First-principles data

formula  symmetry  lab value  functional  incompressibility [GPa]
YF3  Pm-3m  -  PBE  73
Li3As  Fm-3m  -  PBE  40
cinnabar-type HgSe  P3221  HgSe (F-43m): bulk modulus = 51.66 GPa (ultrasonic elastic constants)  PBE+D3(BJ)  30
Na3As  P63/mmc  bulk modulus = 24.5 GPa (α)  PET-OMat-S (machine-learned potential)  21
MoWN2  P-3m1  -  PET-OMAD-S (machine-learned potential)  359
Mg6S5Te  P3m1  -  MACE-MPA-0 (machine-learned potential)  49
SnTiMg4O8  F-43m  -  rigid-ion Morse (force field)  151
AlScN2  P3m1  -  PBEsol  167